{"compound": "ZrNiSi", "space_group": "I4/mmm", "method": "GGA-PBEsol", "V/N [Å³/atom]": 14.8}
{"compound": "HgS6Se2Zn7", "space_group": "P3m1, no. 156", "method": "PBE0-1/3", "calculated maximum gap around the Fermi energy [eV]": 3.361, "calculated HOMO-LUMO gap [eV]": 3.361}
{"compound": "P2S5", "space_group": "C2/c", "system": "Cl substituting for S (site 2 of 3), 1 in 40", "method": "HSE06+D3", "a-axis lattice constant [Å]": 12.51, "b lattice parameter [Å]": 6.555, "c-axis length [Å]": 9.953, "mean nearest-neighbor distance d_NN of the dopant site [Å]": 2.004, "relative change in volume per atom [%]": 2.486}
{"compound": "chalcopyrite As2MgSi", "system": "substitutional Cd on the Mg site (Cd_Mg), substitution level 1/10", "method": "HSE06 hybrid DFT", "a-axis lattice constant [Å]": 5.919, "c-axis length [Å]": 10.72, "mean distance between the dopant and its 4 nearest neighbours [Å]": 2.658, "relative change in volume per atom [%]": 0.209}
{"compound": "CoIr2Sc3 (010)", "space_group": "Cmmm, no. 65", "system": "20.1-Å-thick slab", "method": "r2SCAN meta-GGA", "density of electronic states g(E) within roughly 0.2 eV on either side of the Fermi level [states/eV per atom]": 0.424, "spin polarization near E_F [%]": -11.65, "largest local magnetic moment (spin contribution) [Bohr magnetons]": 1.565}
{"compound": "EuGePt (001)", "space_group": "P2_13, no. 198", "system": "6.5-Å-thick slab", "method": "HISS", "calculated VBM–CBM gap [eV]": 0.00, "expt.": "bulk EuGePt (P213): band gap 0 eV (metallic, no gap)"}
{"compound": "CN6Ti7", "space_group": "C2/m, no. 12", "system": "neutral missing Ti atom (v_Ti) (site 3 of 4), 42-atom supercell", "method": "DFT-LDA", "density of electronic states g(E) within roughly 0.4 eV on either side of the Fermi level [states/eV per atom]": 0.330}
{"compound": "HfSn3S7Te", "space_group": "P3m1", "method": "rVV10", "density of electronic states g(E) within roughly 0.4 eV on either side of the Fermi level [states/eV per atom]": 0.219}
{"compound": "BaSrCuGe", "system": "(11-20) film, about 9 Å thick (on the ordered crystal's own axes), with Li for the outermost Ba", "method": "GGA-PBEsol", "work function Φ [eV]": 3.10}
{"compound": "LiCrGe2O6", "space_group": "C2/c", "method": "HSE06 hybrid DFT", "V/N [Å³/atom]": 11.2, "expt.": "LiCrGe2O6 (P21/c): volume 10.79 Å³/atom (295 K, diffraction)"}
{"compound": "Pd2Se6Te (11-20)", "space_group": "P-31m, no. 162", "system": "13.4-Å-thick slab", "method": "GGA-PBEsol", "work function Φ [eV]": 4.92}
{"compound": "C3Mo2Zr2", "space_group": "P-1, no. 2", "method": "GGA-PBEsol", "density of electronic states g(E) within roughly 0.4 eV on either side of the Fermi level [states/eV per atom]": 0.446}
{"compound": "BaGaPd2 (11-20)", "space_group": "R-3m, no. 166", "system": "6.6-Å-thick slab", "method": "HSEsol+SOC", "density of electronic states g(E) within roughly 0.2 eV on either side of the Fermi level [states/eV per atom]": 0.392}
{"compound": "AlLa2Ni8Rh", "space_group": "Cmmm, no. 65", "system": "neutral missing La atom (v_La), 36-atom supercell", "method": "r2SCAN meta-GGA", "mean outward displacement of first-shell atoms from the defect site [Å]": -0.078, "largest displacement magnitude among host-lattice atoms [Å]": 0.278}
{"compound": "AlCo2Ru (110)", "space_group": "Fm-3m, no. 225", "system": "8.2-Å-thick slab", "method": "r2SCAN meta-GGA", "remark": "doubtful", "surface energy σ [J/m^2]": 2.39}
{"compound": "CaMgNi2In4", "space_group": "Amm2", "system": "(010) surface, 8.4 Å film", "method": "PET-OMat-S (machine-learned potential)", "surface energy σ [J/m^2]": 0.83}
{"compound": "wolframite-type InNbO4", "system": "substitutional Cr on the In site (Cr_In), substitution level 1/4", "method": "vdW-DF2", "remark": "doubtful: it includes the strain energy of another functional's geometry", "substitutional energy [eV]": -0.96}
{"compound": "Cd4S6SeZn3", "space_group": "C2, no. 5", "system": "near configuration", "method": "GGA-PBEsol", "E_int of the pair (< 0 for attraction) [eV]": -0.013}
{"compound": "SSeSnZn", "space_group": "P3m1, no. 156", "system": "atomically thin sheet, 2-layer slab", "method": "r2SCAN+rVV10", "remark": "doubtful", "E_vac − E_CBM [eV]": 3.86}
{"compound": "BaMg2TeS2", "space_group": "Immm", "method": "HSE06 hybrid DFT", "formation energy referenced to the Immm phases of BaMg2S3 and BaMg2Te3 [meV atom⁻¹]": 13.47}
{"compound": "HfTi3Zn8", "space_group": "P3m1", "system": "neutral Ti vacancy (next to 3 Hf, 1 Ti and 12 Zn), 36-atom cell, from the pure elements", "method": "PET-OMat-S (machine-learned potential)", "defect formation enthalpy ΔH_f [eV]": 1.97}
{"compound": "Hf4SSe3Te4", "space_group": "Pm, no. 6", "system": "substitutional Sc on the Hf site (Sc_Hf) (site 3 of 4), substitution level 1/8", "method": "r2SCAN+D3(BJ)", "substitutional energy [eV]": -0.37}
{"compound": "C4MnN6", "space_group": "P4_2/mnm, no. 136", "system": "substitutional B on the C site (B_C), x_B = 12.5%", "method": "r2SCAN+rVV10", "remark": "not the ground state; doubtful: it relaxed to a cell whose proportions differ from the given one's by over 8%", "net spin magnetic moment per cell [Bohr magnetons]": 9, "largest local magnetic moment (spin contribution) [Bohr magnetons]": 4.308}
{"compound": "RbSiH3", "space_group": "P21/m", "system": "(110) surface, 14.0 Å film", "method": "r2SCAN meta-GGA", "E_vac − E_CBM [eV]": 1.70}
{"compound": "Ag2HgS3SiTe (010)", "space_group": "Cm, no. 8", "system": "7.9-Å-thick slab", "method": "vdW-DF3-opt1", "remark": "doubtful: it includes the strain energy of another functional's geometry", "surface energy σ [J/m^2]": 0.38}
{"compound": "rock salt InP", "space_group": "Fm-3m, no. 225", "system": "substitutional Fe on the In site (Fe_In), x_Fe = 6.25%", "method": "vdW-DF3-opt1", "density of electronic states g(E) within roughly 0.4 eV on either side of the Fermi level [states/eV per atom]": 0.500}
{"compound": "Co8V (110)", "space_group": "I4/mmm, no. 139", "system": "5.2-Å-thick slab", "method": "r2SCAN meta-GGA", "remark": "doubtful", "work function Φ [eV]": 4.35}
{"compound": "Pt3VZn5", "space_group": "Imm2, no. 44", "method": "MACE-MPA-0 (machine-learned potential)", "bulk modulus B_0 [GPa]": 146}
{"compound": "V2Pt3S3Se7", "system": "sheet", "method": "HSEsol", "remark": "doubtful", "E_vac − E_CBM [eV]": 4.98}
{"compound": "CaNi2SiAs", "space_group": "I4mm", "system": "(100) surface, 7.9 Å film", "method": "BLYP", "work function Φ [eV]": 3.77}
{"compound": "InB3N4", "space_group": "P3m1", "system": "(11-20) surface, 6.9 Å film", "method": "HSE06 hybrid DFT", "calculated VBM–CBM gap [eV]": 1.16}
{"compound": "Mg2HfIn", "space_group": "P4/mmm", "system": "Nb substituting for Hf, 1 in 8", "method": "r2SCAN meta-GGA", "density of electronic states g(E) within roughly 0.4 eV on either side of the Fermi level [states/eV per atom]": 0.406}